According to r2SCAN meta-GGA, the (001) facet of hafnium tungsten oxide HfW$_{2}$O$_{8}$ (space group C2/c) has a surface energy of 0.7 J m-2.
At the r2SCAN meta-GGA level, Ca$_{7}$Ru$_{16}$SiO$_{48}$ (space group Cm) shows an atomic volume of 13 Å3/atom.
According to r2SCAN+rVV10, monoclinic Tl3UF7 (space group Cm, #8) has a volumetric mass density of 7.69 g/cm3, a decomposition energy (negative if stable) of 37 meV/atom and a cohesive energy per atom of 4.63 eV/atom.
According to HSE06+D3, TbTeI (space group Pmmn) (remark: 4f levels left out) has a computed E$_{gap}$ of 1.9 eV.
According to r2SCAN meta-GGA, Nd2AlGe2As4 (space group C2/m) has an atomic volume of 23 Å3/atom.
According to HSE06 hybrid DFT, the copper sulfide Cu$_{7}$S$_{4}$ (space group Pnma) has an atomic volume of 16 Å3/atom. In the lab, Cu7S4 (Pnma) shows a volume of 15.48 Å³/atom (diffraction).
At the r2SCAN meta-GGA level, the calcium gallium nitride Ca$_{3}$Ga$_{2}$N$_{4}$ (space group I4$_{1}$/acd) shows a volumetric mass density of 4.23 g/cm3, a decomposition energy (negative if stable) of 16 meV/atom and a cohesive energy per atom of 4.36 eV/atom. Measurements on Ca3Ga2N4 (α, C2/c) find a density of 4.211 g/cm³ (monoclinic, X-ray density).
At the r2SCAN+rVV10 level, Ag$_{2}$CdSiS$_{4}$ (space group I$\bar{4}$2m) shows a volumetric mass density of 4.58 g/cm3, a decomposition energy (negative if stable) of 15 meV/atom and a cohesive energy per atom of 3.65 eV/atom.
At the DFT (PBEsol) level, the tantalum vanadium boride Ta$_{2}$VB$_{4}$ (space group Immm) shows a magnetic moment per atom of 0.0 Bohr magnetons per atom.
At the r2SCAN meta-GGA level, KAuO (space group I4/mmm) shows a shear elastic modulus of 16 GPa and a Young's modulus of 41 GPa.
According to r2SCAN+rVV10, Si2Te (space group Cmcm) has a shear elastic modulus of 22 GPa and a Young's modulus of 54 GPa.
According to r2SCAN meta-GGA, the (011) facet of silver telluride AgTe$_{5}$ (space group Cmcm) (remark: perhaps lowered by a distortion) has a surface energy of 0.2 J m-2.
At the HSE06 hybrid DFT level, rhombohedral NaNbO$_{3}$ (space group R3c) shows a formation enthalpy of -2.6 eV/atom. In experiments on NaNbO3 (rhombic, Pbcm), the formation enthalpy is -1325 kJ/mol (298 K).
According to RPA, on RPBE's structures, the (0001) facet of sodium lanthanum copper phosphide NaLaCu$_{2}$P$_{2}$ (space group P$\bar{3}$m1) (remark: relaxed again to a volume 9% larger than its try's) has a ΔE$_{ads}$ of CO at the RPA level of -0.50 eV.
According to r2SCAN meta-GGA, the silver bismuth gallium sulfide AgBi$_{8}$Ga$_{16}$S$_{31}$ (space group P1) has an atomic volume of 25 Å3/atom.
According to r2SCAN meta-GGA, SrZn(SeO3)2 (space group P21/c) has an atomic volume of 16 Å3/atom. In experiments on it, the volume is 15.53 Å³/atom (293 K, diffraction).